Crystal  Space group  expt.  Functional  Mean atomic volume [Å³ per atom]
diamond cubic Si  Fd-3m  volume = 20.02 Å³/atom (300 K, diffraction)  LDA  19.8
triclinic C1 Ge3 Si16  No. 1  -  GGA-PBE  19.7
tetragonal B1 Ge1 Li1 O4  No. 82  volume = 9.99 Å³/atom (diffraction)  GGA-PBE  10.3
rhombohedral Cd1 O2 Zn1  No. 160  -  GGA-PBE  14.5
orthorhombic Ge1 Si3  No. 63  -  r²SCAN  20.7
orthorhombic Al1 Mg1 O4 Sc1  No. 74  -  SevenNet-l3i5 (machine-learned potential)  11.0
Ge2SbGaSe5  P3m1  -  rVV10  24.6
tetragonal Co1 Hf1 Ni1 Si2  No. 119  -  GGA-PBEsol  13.1
triclinic Al3 As6 Ga2 In1  No. 1  -  GGA-PBE  24.7
B1 VC  -  volume = 9.14 Å³/atom (diffraction)  GGA-PBE  9.0
orthorhombic As1 O8 Sb1 Ta2  No. 34  -  MACE-MPA-0 (machine-learned potential)  14.1
rhombohedral Ba1 F4 Sr1  No. 166  -  GGA-PBE  18.7
cubic Ag<sub>2</sub>O  No. 224  volume = 17.98 Å³/atom (diffraction)  SevenNet-l3i5+D3(BJ) (machine-learned potential)  18.3
triclinic B2 Br1 La1 O4  No. 2  -  r²SCAN  14.1
tetragonal Cu1 La1 O1 Se1  No. 129  volume = 18.19 Å³/atom (diffraction)  r²SCAN  18.1
trigonal Ge2 Sb2 Se5  No. 164  -  rVV10  26.2
orthorhombic Br1 Cl3 Cr4 Mg4 P4  No. 44  -  GGA-PBEsol  22.7
CdMg3SeTe3  Pmm2  -  GGA-PBEsol  31.8
orthorhombic Ge1 Zr1  No. 62  -  GGA-PBE  18.9
rutile-type CoF<sub>2</sub>  -  volume = 11.68 Å³/atom (293 K, diffraction)  MACE-MPA-0 (machine-learned potential)  12.4
Nb2Mo3  C2/m  -  MACE-MPA-0 (machine-learned potential)  16.6
rock-salt NaF  -  volume = 12.49 Å³/atom (341 K, diffraction)  RPBE  14.2
ilmenite ZnSnO<sub>3</sub>  -  -  MACE-MPA-0+D3(BJ) (machine-learned potential)  11.7
tetragonal Mg4 O5 Zn1  No. 87  -  rigid-ion Morse (force field)  9.4